Ni2Ge (space group No. 62) by CHGNet 0.3.0 (machine-learned potential) -> mean atomic volume 11.9 A^3/atom
CuPt (space group P4/mmm) by DFT (r2SCAN) -> mean atomic volume 13.4 A^3/atom
CdZnO2 (space group No. 26) by PET-OMat-S (machine-learned potential) -> mean atomic volume 14.6 A^3/atom
PbSnHf2O6 (space group No. 123), at p = 9 GPa by DFT (PBE) -> mean atomic volume 13.4 A^3/atom
TaNb2C3 (space group No. 8) by DFT (PBE) -> mean atomic volume 11.7 A^3/atom
NaSb3O9 (space group No. 191), (0001) plane strained biaxially by +2% by PET-OMat-S (machine-learned potential) -> mean atomic volume 15.3 A^3/atom
TlCuSnN2 (space group No. 115) by DFT (LDA) -> mean atomic volume 17.0 A^3/atom
ilmenite-type LiNbO3 (space group No. 148), at p = 12 GPa by DFT (PBEsol) -> mean atomic volume 9.9 A^3/atom [measured: LiNbO3 (R-3) at ambient pressure: volume = 11.26 Å³/atom (diffraction)]
V2H (space group No. 141), (001) plane strained biaxially by -2% by DFT (PBEsol) -> mean atomic volume 9.0 A^3/atom
MgZn2O3 (space group No. 186), uniaxially strained by +2.4% along [1-100] by DFT (PBEsol) -> mean atomic volume 11.9 A^3/atom
forsterite (Mg2SiO4) (space group No. 62), at p = 6 GPa by rigid-ion Morse (force field) -> mean atomic volume 10.1 A^3/atom [measured: Mg2SiO4 (Pnma) at ambient pressure: volume = 10.37 Å³/atom (diffraction)]
In3Ga5Te3Se5 (space group P3m1), -3% biaxial strain in the (0001) plane by PET-OMat-S+D3(BJ) (machine-learned potential) -> mean atomic volume 27.1 A^3/atom
C15 ZrZn2 by r2SCAN+SOC -> mean atomic volume 16.5 A^3/atom [measured: volume = 16.86 Å³/atom (diffraction)]
Ge4SSe2Te (space group No. 6), uniaxially strained by -0.75% along [100] by r2SCAN+rVV10 -> mean atomic volume 24.2 A^3/atom
PHF2 (space group No. 19), (001) plane strained biaxially by +2% by r2SCAN+D3(BJ) -> mean atomic volume 12.6 A^3/atom
AgGaVO4 (space group No. 74) by PBE+U -> mean atomic volume 12.1 A^3/atom